First-principles data

In the lab, MoP (P-6m2) at ambient pressure shows a volume of 14.35 Å³/atom (diffraction).
Task: estimate the PET-OMAD-S (machine-learned potential) result for MoP (P-6m2) (at 16 GPa).
Answer: cell volume per atom 13.2 Å³ per atom

Task: estimate the PBEsol result for trigonal B1 Ga1 P1 Sb1 (P3m1) (biaxial ε∥ = +4.5%, (0001) plane).
Answer: cell volume per atom 20.5 Å³ per atom

Q: What does r²SCAN give for Cs2SnBr5Cl (I4mm)?
A: The cell volume per atom is 36.0 Å³ per atom.

Q: What does PBE give for zinc-blende AlP (F-43m) (-1% uniaxial strain along [001])?
A: The cell volume per atom is 20.9 Å³ per atom.

Measurements on unstrained Zn (P63/mmc) find a volume of 15.21 Å³/atom (diffraction).
Task: estimate the LDA result for hcp Zn (biaxial ε∥ = +3%, (11-20) plane).
Answer: cell volume per atom 14.5 Å³ per atom

As measured, Ta2C (P-3m1) has a volume of 13.77 Å³/atom (293 K, diffraction).
Task: estimate the PET-MAD-S 1.6 (machine-learned potential) result for alpha-Ta2C (P-3m1).
Answer: cell volume per atom 13.8 Å³ per atom

In experiments on Nb (Im-3m), the volume is 18.07 Å³/atom (diffraction).
Q: What does PBE give for cubic Nb (Im-3m)?
A: The cell volume per atom is 18.1 Å³ per atom.

Q: What does LDA give for cubic Bi1 Pd1 Se1 (P213)?
A: The cell volume per atom is 21.5 Å³ per atom.